{"formula": "2H delafossite copper aluminum dioxide", "xc": "DFT-LDA", "remark": "doubtful: it includes the strain energy of another functional's geometry", "ΔEf [eV/atom]": -2.37}
{"formula": "In2SSe2", "sg": "R-3m", "xc": "HSE06+D3", "remark": "without LO-TO splitting", "maximum zone-center phonon frequency (no LO-TO splitting) [1/cm]": 239}
{"formula": "Cu4SiGeSe6", "sg": "Cm", "xc": "revTPSS", "remark": "doubtful: it includes the strain energy of another functional's geometry", "ΔE_mix vs. Imm2 Cu2GeSe3 and Imm2 Cu2SiSe3 [meV per atom]": -1.747}
{"formula": "CdCo4Ge4In", "sg": "C2/m", "xc": "DFT (r2SCAN)", "calculated density [g cm⁻³]": 8.362, "⟨dNN⟩ [Å]": 2.368, "unit-cell parameter a [Å]": 11.92, "b [Å]": 4.307, "unit-cell edge length c [Å]": 7.478, "lattice parameter β (conventional cell) [°]": 128.8}
{"formula": "AuLiP2", "sg": "Cm", "xc": "MACE-MPA-0 (machine-learned potential)", "remark": "without LO-TO splitting", "maximum zone-center phonon frequency (no LO-TO splitting) [1/cm]": 412}
{"formula": "AsBaMn2N", "sg": "I4mm", "xc": "DFT (PBEsol)", "net spin moment [μB/atom]": 0.53}
{"formula": "GaHfNiPd", "sg": "F-43m", "xc": "MACE-MPA-0 (machine-learned potential)", "V/N [Å³ per atom]": 15.4}
{"formula": "N2OZr2", "sg": "I4/mmm", "xc": "WC", "remark": "doubtful", "directionally averaged hole effective mass (harmonic mean) [mₑ]": 0.724}
{"formula": "MgHg5Se4Te2", "sg": "P31m", "xc": "DFT (PBEsol)", "remark": "doubtful", "phonon thermal conductivity along the c-axis at room temperature [W m-1 K-1]": 0.538}
{"formula": "AlB3Sb3As", "sg": "Pm", "xc": "r²SCAN+SOC", "ΔEf [eV/atom]": 0.28}
{"formula": "LaAuZnP2", "sg": "P3m1", "xc": "PET-OMat-S (machine-learned potential)", "V/N [Å³ per atom]": 21.1}
{"formula": "Al2As2GaP", "sg": "P3m1", "case": "+1.2% isotropic strain within the (0001) plane", "xc": "DFT (PBEsol)", "elastic strain energy [meV per atom]": 3.126, "⟨σ∥⟩ (tension positive) [GPa]": 1.960}
{"formula": "Be3HgS2Te2", "sg": "Cm", "xc": "PET-OMat-S (machine-learned potential)", "V/N [Å³ per atom]": 22.7}
{"formula": "IrRhSr", "sg": "Imma", "xc": "DFT (PBEsol)", "density of states within about 0.2 eV of the Fermi energy [states/eV per atom]": 1.020, "Hill shear modulus [GPa]": 54.16, "VRH-averaged elastic modulus E [GPa]": 144.5, "unscreened plasma energy averaged over polarisation directions [eV]": 3.815, "orientation-averaged ρλ product [10⁻¹⁶ Ω m²]": 12.89, "Poisson's ratio νH in the Hill approximation": 0.334}
{"formula": "F6MoNaTl2", "sg": "Fm-3m", "case": "-1% isotropic strain within the (111) plane", "xc": "PET-OMat-S (machine-learned potential)", "V/N [Å³ per atom]": 16.9, "expt.": "unstrained F6MoNaTl2 (Fm-3m): volume = 16.17 Å³/atom (diffraction)"}
{"formula": "Au2Ir", "sg": "I4/mmm", "xc": "MS0", "V/N [Å³ per atom]": 15.7}
{"formula": "BiGaO6S", "sg": "P312", "xc": "r²SCAN+D3(BJ)", "remark": "without LO-TO splitting", "maximum zone-center phonon frequency (no LO-TO splitting) [1/cm]": 761}
{"formula": "GeSi5", "sg": "P3m1", "xc": "hybrid DFT (HSE06)", "lowest optical-branch frequency at the BZ center (negative for an imaginary mode) [1/cm]": 91.11}
{"formula": "Rb2PtF6", "sg": "Fm-3m", "xc": "DFT (PBEsol)", "remark": "without LO-TO splitting", "maximum zone-center phonon frequency (no LO-TO splitting) [1/cm]": 580}
{"formula": "CdPSbSi", "sg": "I212121", "xc": "MACE-MPA-0 (machine-learned potential)", "Hill shear modulus [GPa]": 17.96, "VRH-averaged elastic modulus E [GPa]": 48.62, "Poisson's ratio νH in the Hill approximation": 0.353, "longitudinal sound speed in the polycrystalline material [km/s]": 4.117, "aggregate shear-wave velocity VS [km/s]": 1.961, "elastic Debye temperature θD [K]": 221.5}
{"formula": "MgTiRhGa", "sg": "F-43m", "xc": "PET-OMat-S+D3(BJ) (machine-learned potential)", "Hill shear modulus [GPa]": 56.90, "VRH-averaged elastic modulus E [GPa]": 150.5, "elastic stiffness constant C11 [GPa]": 168.7, "elastic stiffness constant C12 [GPa]": 127.3, "elastic stiffness constant C44 [GPa]": 108.8, "Poisson's ratio νH in the Hill approximation": 0.322}
{"formula": "S2Se2SnTa", "sg": "C2/m", "xc": "HISS", "theoretical VBM–CBM gap [eV]": 0.00}
{"formula": "Cd3Mg2S2Se3", "sg": "Cm", "xc": "DFT (r2SCAN)", "ΔEf [eV/atom]": -1.08}
{"formula": "GaInN2", "sg": "P-4m2", "xc": "SCAN0", "theoretical direct band gap [eV]": 2.232, "expt.": "In0.5Ga0.5N (alloy, wurtzite, P63mc): band gap = 1.75 eV (film, 295 K, optical absorption)"}
{"formula": "AuC2SV4", "sg": "P-6m2", "xc": "hybrid DFT (HSE06)", "theoretical VBM–CBM gap [eV]": 0.00}
{"formula": "CaPt2ScTa", "sg": "I-4m2", "xc": "PET-MAD-S 1.6 (machine-learned potential)", "lowest optical-branch frequency at the BZ center (negative for an imaginary mode) [1/cm]": 108.0}
{"formula": "Au2CoCuSn2", "sg": "Immm", "xc": "hybrid DFT (HSE06)", "remark": "not the ground state; doubtful", "Hill shear modulus [GPa]": 29.28, "VRH-averaged elastic modulus E [GPa]": 79.59, "Poisson's ratio νH in the Hill approximation": 0.359, "longitudinal sound speed in the polycrystalline material [km/s]": 3.427, "aggregate shear-wave velocity VS [km/s]": 1.607, "elastic Debye temperature θD [K]": 204.0}
{"formula": "MgB2SiO6", "sg": "R-3", "xc": "TM", "V/N [Å³ per atom]": 8.2}
{"formula": "wurtzite indium monophosphide", "case": "under uniaxial strain of -0.75% in the [1-100] direction", "xc": "SCAN+rVV10", "elastic strain energy [meV per atom]": 0.554, "uniaxial tensile stress (negative in compression) [GPa]": -0.722}
{"formula": "AsBrCaMg", "sg": "P4/nmm", "xc": "DFT (PBEsol)", "K0 [GPa]": 38}
{"formula": "AlO4W", "sg": "C2/m", "case": "(001)-plane biaxial strain: +2%, cell clamped out of plane", "xc": "DFT (r2SCAN)", "remark": "without LO-TO splitting", "maximum zone-center phonon frequency (no LO-TO splitting) [1/cm]": 850}
{"formula": "GaO3Ti", "sg": "R-3", "xc": "DFT (r2SCAN)", "net spin moment [μB/atom]": 0.20}